At the LDA level, CaF<sub>2</sub> (Fm-3m) ([110]–[001] shear strain: +1.12%) (remark: without LO-TO splitting) shows a highest zone-center phonon of 339 cm-1. Measurements on unstrained CaF2 (fluorite, Fm-3m) find a highest zone-centre phonon of 323 cm⁻¹ (single crystal, 300 K, Raman spectroscopy). At the r2SCAN level, BAl<sub>4</sub>As<sub>4</sub>Sb (I-4m2) ([100]–[001] shear strain: +3%) (remark: without LO-TO splitting) shows a highest zone-center phonon of 563 cm-1.